- ErMoO₄Cl (space group C2/m): DFT (r2SCAN) formation energy -2.75 eV per atom
- rock-salt VH (space group Fm-3m): DFT (r2SCAN) formation energy -0.20 eV per atom
- CuGeAsS (space group R3m): DFT (r2SCAN) formation energy -0.26 eV per atom
- Ag2PbZnTe3S (space group Cm): r2SCAN+rVV10 formation energy -0.20 eV per atom
- AgBi3S5 (space group C2/m): r2SCAN+rVV10 formation energy -0.40 eV per atom; vs experiment: formation enthalpy -323.4 kJ/mol (298 K, EMF)
- BaNi₂Sn₂ (space group P4/nmm): r2SCAN+rVV10 formation energy -0.39 eV per atom
- copper indium sulfide (space group Pna2₁): hybrid DFT (HSE06) formation energy -0.63 eV per atom; vs experiment: CuInS2 (I-42d): formation enthalpy -222 kJ/mol (give or take 0.034, from 902 to 1,110 K, by Knudsen-cell mass spectrometry)
- Cu7Ge3 (space group C2/m): DFT (r2SCAN) formation energy 0.09 eV per atom
- Na₁₂Cd₇In (space group Cm): r2SCAN+rVV10 formation energy -0.05 eV per atom
- Ti₂Sn (space group P6₃/mmc): DFT (PBEsol) formation energy -0.39 eV per atom
- NbSeCl₃ (space group P2/c): r2SCAN+rVV10 formation energy -1.40 eV per atom
- Ti8ON3 (space group Cmmm): DFT (r2SCAN) formation energy -1.58 eV per atom
- NbFeSi₂ (space group Pbam): DFT (r2SCAN) formation energy -0.48 eV per atom
- K₆CdTe₄ (space group P6₃mc): DFT (r2SCAN) formation energy -1.17 eV per atom
- NaHf₂N₃ (space group Cmcm): DFT (r2SCAN) formation energy -1.56 eV per atom
- TlPrTe4 (space group P4/nbm): DFT (r2SCAN) formation energy -0.87 eV per atom
- TmAgS₂ (space group I4₁md): DFT (r2SCAN) formation energy -1.55 eV per atom
- Mg3HgFe4P16O48 (space group P2): r2SCAN+U formation energy -2.40 eV per atom
- Ca₃Ta₂O₈ (space group I4₁/a): DFT (r2SCAN) formation energy -3.31 eV per atom
- Sr₂Pd₃In (space group R3̄m): DFT (r2SCAN) formation energy -0.68 eV per atom
- Y3Ni4Ge4 (space group Immm): DFT (r2SCAN) formation energy -0.77 eV per atom
- CdZrTeO6 (space group P312): r2SCAN+rVV10 formation energy -2.04 eV per atom
- ReRh2Pt (space group P4/mmm): DFT (r2SCAN) formation energy -0.16 eV per atom
- Hg4CdTe5 (space group P3m1): r2SCAN+rVV10 formation energy -0.22 eV per atom
- Lu₂UO₆ (space group Immm): DFT (r2SCAN) formation energy -3.69 eV per atom
- Nb₄ON₃ (space group I4/mmm): DFT (r2SCAN) formation energy -1.21 eV per atom
- Er2Rh3Ge (space group R-3m): DFT (r2SCAN) formation energy -0.99 eV per atom
- YIn3S6 (space group P21/m): DFT (r2SCAN) formation energy -1.15 eV per atom
- FePd₂Au (space group P4/mmm): OFR2 formation energy -0.10 eV per atom
- Tb₂Ni₂Zn (space group Immm): DFT (r2SCAN) formation energy -0.46 eV per atom
- Sr₂Zr₇O₁₆ (space group R3̄): DFT (r2SCAN) formation energy -3.69 eV per atom
- Fe₃NiP₂ (space group Amm2): DFT (r2SCAN) formation energy -0.36 eV per atom